Computed values

With PBE+D3(BJ), we obtain for titanium disulphide (space group P-3m1) a volume of 18 Å³/atom. Measurements on it find a volume of 18.96 Å³/atom (diffraction).

Calculations on Sb2SSeI2 (space group P21/m) (-2.4% uniaxial strain along [001]) with PET-MAD-S 1.6+D3(BJ) (machine-learned potential) yield a volume of 31 Å³/atom.

With GGA-PBEsol, we obtain for an ultrathin sheet of S2Se2VW a density of states within about 0.2 eV of the Fermi level of 0.467 states/eV per atom.

With PET-OMAD-S+D3(BJ) (machine-learned potential), we obtain for Y3AlO6 (space group Cm) (at 4 GPa) a volume of 13 Å³/atom.

Calculations on cuprite (red copper oxide) (biaxially strained by -1.2% in the (111) plane) with rigid-ion Morse (force field) yield a lowest optical phonon at the zone centre (negative if imaginary) of -46.41 cm⁻¹.

With LDA, we obtain for CuNb (space group P-6m2) a density of states within about 0.2 eV of the Fermi level of 0.758 states/eV per atom and a mean Fermi velocity of 5.283 10⁵ m/s.

With r²SCAN, we obtain for Co3GeNb3Si2Sn (space group Pm) (+1% [100] uniaxial strain) (remark: doubtful: the cells may differ in a second way, such as a distortion that only some of them made, so their differences needn't come from the stated change) a density of states within about 0.2 eV of the Fermi level of 0.805 states/eV per atom, an energy relative to the unstrained cell of -0.584 meV/atom and a uniaxial stress, positive in tension of 0.154 GPa.

With GGA-PBEsol, we obtain for CsLiO6Ta2 (space group Fm-3m) (remark: without LO-TO splitting) a top optical phonon of 876 cm-1.

With HSE06@PBE, we obtain for O4Sn3Zn (space group Cm) a theoretical smallest direct gap of 2.376 eV.

Calculations on manganese(II) chromite (space group Fd-3m) with HSE yield a largest spin moment on one atom of 3.970 μB.

With r²SCAN, we obtain for an ultrathin sheet of GaInS2 a mean electron mass of 0.23 m_e.

With LDA, we obtain for B20 manganese silicide (space group P213) (+0.8% [111] uniaxial strain) a net moment of 0.3 μB/atom. Experimentally, unstrained MnSi (B20, P213) has a saturation moment per atom of 0.2 μB (spontaneous moment per Mn; helimagnetic in zero field).

With RPBE, we obtain for α-aluminum(III) oxide (remark: doubtful: it includes the strain energy of another functional's geometry) an energy of formation of -2.7 eV/atom. Experimentally, it has a formation enthalpy of -1675 kJ/mol (α, 298 K).

Calculations on Al3Co (space group P4/mmm) with GGA-PBE yield an energy of formation of -0.3 eV/atom. Measurements on Al3Co (phase not stated) find a formation enthalpy of -36.4 kcal/mol, or -0.395 eV/atom (298 K).

With MACE-MPA-0 (machine-learned potential), we obtain for GaAlPSb (space group P3m1) a bulk modulus of 64 GPa.

Calculations on an ultrathin sheet of carbon (biaxial in-plane strain ε = -1.2%) with LCBOP (force field) yield a lowest optical phonon at the zone centre (negative if imaginary) of 809.9 cm⁻¹.

Calculations on CaZrPd4P4 (space group C2/m) with GGA-PBE yield a volume of 16 Å³/atom.

Calculations on Mg2O3Zn (space group P63mc) with LDA yield a density of 3.909 g/cm³, a mean distance to the nearest neighbour of 1.952 Å, a lattice constant a of 3.241 Å and a lattice constant c of 15.13 Å.

Calculations on Lu2Mn17C3 (space group R-3m) with GGA-PBE yield a volume of 12 Å³/atom.

Calculations on cobalt metal (space group Fd-3m) with WC (remark: doubtful: it includes the strain energy of another functional's geometry) yield an energy relative to the hcp structure of 234.4 meV/atom.

Calculations on SiBr3 (space group C2/m) with LDA yield a theoretical smallest direct gap of 3.814 eV.

With GGA-PBEsol, we obtain for Ta2WC3 (space group C2/m) a lowest optical phonon at the zone centre (negative if imaginary) of 68.26 cm⁻¹.

With SevenNet-l3i5 (machine-learned potential), we obtain for magnesium germanium nitride (space group P3m1) a shear modulus (Hill average) of 64.61 GPa, a Young's modulus (Hill average) of 167.4 GPa, an elastic constant C11 of 239.1 GPa, an elastic constant C12 of 110.5 GPa, an elastic constant C13 of 70.54 GPa and an elastic constant C33 of 248.9 GPa.

With HSE06@PBE, we obtain for Cd3HgTe4 (space group Pm) (+1.5% [010] uniaxial strain) a theoretical smallest direct gap of 0.826 eV. In the lab, Cd0.75Hg0.25Te (alloy, F-43m) shows an optical gap of 1.15 eV (film, electrodeposited as x = 0.72, annealed at 300 C with Hg loss, optical absorption).

With GGA-PBEsol, we obtain for CHf2N2Ti (space group I4mm) (biaxially strained by -1% in the (001) plane) a strain normal to the (001) plane of 0.396 %.

With GGA-PBEsol, we obtain for Ru (space group Fm-3m) a volume of 13 Å³/atom. When Ru (P63/mmc) is measured, the volume is 13.57 Å³/atom (diffraction).

Calculations on L12 Fe3Pt (space group Pm-3m) (at 3 GPa) with MACE-MPA-0 (machine-learned potential) (remark: without LO-TO splitting) yield a top optical phonon of 218 cm-1.

With GGA-PBEsol, we obtain for GaNi6Sn (space group P-6m2) (remark: doubtful) a density of states within about 0.2 eV of the Fermi level of 0.840 states/eV per atom.

With GGA-PBE, we obtain for tantalum monophosphide (space group I41md) (lattice parameters set to TaAs values) a mean distance to the nearest neighbour of 2.617 Å and a mean distance from the P site to its 6 nearest neighbours of 2.631 Å.

Calculations on K2NbO6Ta (space group Fm-3m) with GGA-PBE (remark: doubtful) yield a hole mass (harmonic mean over directions) of 1.524 m_e.

Calculations on AuO2Y (space group P4mm) with MACE-MPA-0 (machine-learned potential) (remark: doubtful: it includes the strain energy of another functional's geometry) yield an energy of formation of -1.6 eV/atom.

With MACE-MPA-0 (machine-learned potential), we obtain for Al2YLuO6 (space group Pm) an energy of formation of -3.4 eV/atom.